V5Si (010) in Cmmm, 18.3 Å film; r2SCAN+D3(BJ)-ATM; calculated band gap 0.00 eV
Cu3Sc3SiGe2 (10-10) in P-62m, 11.1 Å film; HSE06 hybrid DFT; calculated band gap 0.00 eV
ScSbTe (100) in I4/mmm, 6.2 Å film; DFT (PBEsol); calculated band gap 0.00 eV
HgCd2Te3 (010) in Imm2, 20.7 Å film; MS-PBEl; calculated band gap 0.71 eV
UCe3B3C5 in Pmm2; HSE06 hybrid DFT; calculated band gap 0.00 eV
Rh3Ta in R-3m; r2SCAN meta-GGA; calculated band gap 0.00 eV
ZnBaP (110) in C2/m, 11.7 Å film; HSE06 hybrid DFT; calculated band gap 0.60 eV
IrPTe in Pca21; GW (G0W0 from r2SCAN); calculated band gap 1.02 eV
In3MgCo in Pm-3m; WC; calculated band gap 0.00 eV
AlFeCu2O4 (11-20) in P-3m1, 7.0 Å film; HSE06 hybrid DFT; calculated band gap 1.47 eV
Al4NiLa2Ge2 in I4/mmm; r2SCAN meta-GGA; calculated band gap 0.00 eV
Cd2ZnSe3 in Imm2, (010) surface, 12.6 Å film; r2SCAN meta-GGA; calculated band gap 1.68 eV [measured: bulk Cd2ZnSe3 (alloy, P63mc): band gap 1.99 eV (295 K, photoluminescence)]
YIr4Ga6, (001) film, about 9 Å thick (on the ordered crystal's own axes), with Ge for the outermost Ga; vdW-DF2; calculated band gap 0.00 eV
IrWNbTa2 in Fmm2; DFT (PBEsol) (remark: doubtful: it relaxed to a cell whose proportions differ from the given one's by over 8%); calculated band gap 0.00 eV
Al2Se3 (110) in Imm2, 10.9 Å film; HSE06 hybrid DFT; calculated band gap 3.07 eV [measured: bulk Al2Se3 (defect wurtzite, P63mc): band gap 3.1 eV (300 K)]
AuPt2Sr4 in R-3m; HSE06 hybrid DFT; calculated band gap 0.00 eV